[r2SCAN meta-GGA] Cr2RuPt (Pmmm, no. 47): volume = 12.9 Å³ per atom
[SevenNet-l3i5 (machine-learned potential)] Al3As2Se (P-3m1): heat of formation = -0.34 eV atom⁻¹
[DFT (PBEsol)] Hf6MnAsP (P-6, no. 174), opposite spins on successive (10-10) layers: density = 12.74 g/cm3, avg. NN distance rNN = 2.657 Å
[DFT-LDA] SrCoSb (P63/mmc, no. 194): calculated band gap Eg = 0.00 eV
[vdW-DF-cx] In3B2P5 (R-3m, no. 166): calculated band gap Eg = 0.00 eV
[MACE-MPA-0 (machine-learned potential)] CsLaO2 (R-3m, no. 166): elastic stiffness constant C44 = 17.80 GPa, VRH Poisson's ratio = 0.277, polycrystalline P-wave velocity = 4.150 km s⁻¹, polycrystalline shear wave velocity = 2.305 km s⁻¹, θD from elastic constants = 273.7 K
[r2SCAN meta-GGA] ZnAu2Ga (P63/mmc, no. 194), at p = 7.5 GPa: cell length a = 4.258 Å, cell parameter along the c axis = 8.406 Å, density = 13.31 g/cm3, avg. NN distance rNN = 2.631 Å, minimum first-shell coordination distance d_min of Ga = 2.577 Å, largest Ga–ligand distance in the first coordination shell = 2.577 Å
[rVV10] C30H36Br2N2O4 (P-1, no. 2), at p = 0.5 GPa (remark: doubtful: the cell isn't fully relaxed): hole conductivity effective mass (directional harmonic mean) = 3.014 m₀
[mBEEF] Mg2Y3Tl (P-3m1, no. 164): volume = 27.2 Å³ per atom
[r2SCAN+D3(BJ)] ordered SnS0.2SeTe0.8 (P3m1, no. 156): calculated band gap Eg = 0.00 eV
[DFT (PBEsol)] In2AlGaSe6 (P1), +1.5% uniaxial strain along [001]: volume = 26.7 Å³ per atom
[CHGNet 0.3.0 (machine-learned potential)] Ba2MnP2O8 (C2/m), -0.8% biaxial strain in the (001) plane: energy difference ΔE with respect to the unstrained lattice = 0.765 meV atom⁻¹, mean in-plane stress σ∥ (positive = tensile) = -0.930 GPa
[optPBE-vdW] Zr2VS4Se2 (P3m1), at 2 GPa: magnetic moment per atom = 0.10 μ_B/atom
[PBEsol+DMFT] FeCr2SnO6 (R3, no. 146): calculated band gap Eg = 1.93 eV
[r2SCAN meta-GGA] LaZn4 (Cmcm, no. 63): volume = 19.3 Å³ per atom [measured: volume = 20.01 Å³/atom (296 K, diffraction)]
[SCAN] low cristobalite (silicon dioxide) (remark: doubtful: it includes the strain energy of another functional's geometry): E − E(P1) = -41.46 meV atom⁻¹